DFT results

ZrFe4Au [F-43m], -1.5% biaxial strain in the (001) plane by EAM (force field) => E_strained − E_unstrained 5.800 meV/atom, average in-plane stress (σ_xx + σ_yy)/2 (tensile > 0) -4.673 GPa
HfTiS4 [P-3m1] by SCAN+rVV10 => mean atomic volume 20.8 Å3/atom
Rb2SnBrCl3I2 [Fmm2] by PBEsol => mean atomic volume 34.4 Å3/atom
1T-HfSe2, -1.6% uniaxial strain along [1-100] by PET-MAD-S 1.6+D3(BJ) (machine-learned potential) => lowest zone-centre optic mode frequency (negative when imaginary) 111.0 cm-1
MnCo7 [Fm-3m] by MEAM (force field) (remark: without LO-TO splitting) => highest Γ-point phonon frequency 263 cm-1
Sc2RuFe [P4/mmm] by r2SCAN => electronic density of states near the Fermi level (within about 0.2 eV) 0.694 states/eV per atom, spin polarisation in the vicinity of the Fermi level -58.94 %, highest spin moment of any atom 2.658 μ_B
Pd4ZnGaP [P4/mmm] by r2SCAN+D3(BJ) (remark: doubtful) => electronic density of states near the Fermi level (within about 0.2 eV) 0.551 states/eV per atom
Hf2VCN2 [Imm2], on the lattice of Hf2TiCN2 by HISS => calculated bandgap 0.00 eV
Y2GaCu3O6 [C2/m] by SCAN+rVV10 => mean atomic volume 13.7 Å3/atom
TiSeTe [C2/m] by rVV10 (remark: without LO-TO splitting) => highest Γ-point phonon frequency 272 cm-1
RuIn3 [P42/mnm], -2.4% biaxial strain in the (110) plane by r2SCAN => E_strained − E_unstrained 15.15 meV/atom, average in-plane stress (σ_xx + σ_yy)/2 (tensile > 0) -4.641 GPa
HfZr2VN4 [P2/m] by PBEsol => calculated bandgap 0.00 eV
TaNb2Si6 [C222] by MACE-MPA-0 (machine-learned potential) => heat of formation -0.54 eV atom⁻¹
LaCo4Al3 [R-3m] by r2SCAN => mean atomic volume 14.4 Å3/atom
Hf3Rh [Fm-3m], on the lattice of Nb3Rh by LDA => calculated bandgap 0.00 eV
CsAlSe3 [Cc], +0.8% biaxial strain in the (001) plane by B3LYP => mean atomic volume 38.4 Å3/atom
LaPdGa2Al4 [P4/mmm] by HSE06 => bulk elastic modulus 94 GPa
Cs5AuO2S [P4/mmm] by HSE06 => calculated direct band gap 2.392 eV
InGa3P4 [Pm], at 1.5 GPa by PBE0 => calculated direct band gap 2.572 eV
gamma′-Ni3Al [Pm-3m], +2% uniaxial strain along [001], other dimensions held by revTPSS => electronic density of states near the Fermi level (within about 0.2 eV) 0.729 states/eV per atom, avg. Fermi velocity v_F 2.670 10⁵ m/s, spin polarisation in the vicinity of the Fermi level -56.84 %, highest spin moment of any atom 0.296 μ_B; vs expt.: unstrained Ni3Al (cubic Cu3Au type (L1_2), Pm-3m): ordered moment = 0.075 μB (for Ni, magnetisation)
ZrNi2B2 [I4/mmm] by SevenNet-l3i5 (machine-learned potential) (remark: without LO-TO splitting) => highest Γ-point phonon frequency 693 cm-1
CoNi3Si8 [Pm-3m], -2.25% uniaxial strain along [110] by r2SCAN => electron-phonon resistivity at 300 K 7.5 μΩ cm
R-Nb2O5 [C2/m], -2% uniaxial strain along [001] by HISS => lowest zone-centre optic mode frequency (negative when imaginary) 124.0 cm-1
cubic perovskite SrWO3 by TPSS (remark: doubtful: it includes the strain energy of another functional's geometry) => heat of formation -2.36 eV atom⁻¹